Calculations on Ag3BS3 (R3, no. 146) with r2SCANh yield a volume of 19.9 Å³/atom.
With DFT-r2SCAN, we obtain for La3HgN (Imma, no. 74) a volume of 26.6 Å³/atom.
With DFT-r2SCAN, we obtain for CaScRh3Si (R-3m, no. 166) a volume of 16.3 Å³/atom.
Calculations on Ta3Mn8Al5 (P4/mmm, no. 123) with DFT-r2SCAN yield a volume of 14.5 Å³/atom.
With rev-vdW-DF2, we obtain for C4H2S4 (P1, no. 1) a volume of 15.9 Å³/atom.
With r2SCAN+rVV10, we obtain for Li4NbS2Cl3 (R-3m, no. 166) a volume of 15.8 Å³/atom.
With DFT-r2SCAN, we obtain for CsCuCdTe2 (I-4m2) a volume of 32.5 Å³/atom.
With r2SCAN+rVV10, we obtain for B31 NiSi a volume of 11.8 Å³/atom. Measurements on NiSi (Pnma) find a volume of 12.09 Å³/atom (diffraction).
Calculations on BaAl2O4 (P212121) with DFT-r2SCAN yield a volume of 14.9 Å³/atom. In the lab, BaAl2O4 (P6322) shows a volume of 14.88 Å³/atom (diffraction).
With r2SCAN+U, we obtain for K2Co2O5 (Aea2, no. 41) a volume of 18.6 Å³/atom.
With DFT-r2SCAN, we obtain for KCr3As3 (P21/m) a volume of 23.2 Å³/atom.
With DFT-r2SCAN, we obtain for LaCu3Rh4O12 (Im-3, no. 204) a volume of 10.3 Å³/atom.
With DFT-r2SCAN, we obtain for TlMnTe2 (R3m, no. 160) a volume of 29.2 Å³/atom.
With DFT-HSE06, we obtain for Cs2CrF4 (P4/mmm, no. 123) a volume of 25.7 Å³/atom.
With DFT-r2SCAN, we obtain for Sc4Hf6Ni9 (P-1, no. 2) a volume of 16.4 Å³/atom.
With DFT-r2SCAN, we obtain for NaNiIO6 (P312, no. 149) a volume of 12.2 Å³/atom.
With DFT-HSE06, we obtain for RbHgF4 (Cmmm, no. 65) a volume of 18.9 Å³/atom.
With DFT-r2SCAN, we obtain for KAgSe (P4/nmm, no. 129) a volume of 26.1 Å³/atom. As measured, it has a volume of 25.84 Å³/atom (diffraction).
With DFT-r2SCAN, we obtain for LiBe4AlN4 (C2/c, no. 15) a volume of 6.9 Å³/atom.
Calculations on KHBPO5 (P1, no. 1) with DFT-r2SCAN yield a volume of 11.2 Å³/atom.
With DFT-HSE06, we obtain for V2SCl2 (R3m) a volume of 21.4 Å³/atom.
With DFT-HSE06, we obtain for CsK2AgO2 (I4/mmm, no. 139) a volume of 24.2 Å³/atom.
Calculations on Na3HoCl6 (P21/c, no. 14) with r2SCAN+rVV10 yield a volume of 24.0 Å³/atom. When it is measured, the volume is 25.39 Å³/atom (293 K, diffraction).
Calculations on Ag2CdSeI2 (Cmc21, no. 36) with HSE06+D3 yield a volume of 31.7 Å³/atom.
Calculations on Na2LiBO3 (P21/m, no. 11) with DFT-r2SCAN yield a volume of 10.7 Å³/atom.
Calculations on Cs2ClF (P4/mmm, no. 123) with DFT-r2SCAN yield a volume of 36.2 Å³/atom.
Calculations on orthorhombic BaI2 (Pnma) with DFT-r2SCAN yield a volume of 43.2 Å³/atom. In experiments on it, the volume is 42.18 Å³/atom (diffraction).
Calculations on LuMnSi2 (I41/amd, no. 141) with DFT-r2SCAN yield a volume of 16.1 Å³/atom.
Calculations on PaN2 (C2/m, no. 12) with DFT-r2SCAN yield a volume of 13.5 Å³/atom.
With DFT-r2SCAN, we obtain for Ti2Mn3Pt5Sb5 (Imm2, no. 44) a volume of 20.1 Å³/atom.
With r2SCAN+U, we obtain for Li5Fe3O8 (F222) a volume of 8.7 Å³/atom.
With DFT-HSE06, we obtain for NaCuS (P63/mmc) a volume of 18.0 Å³/atom.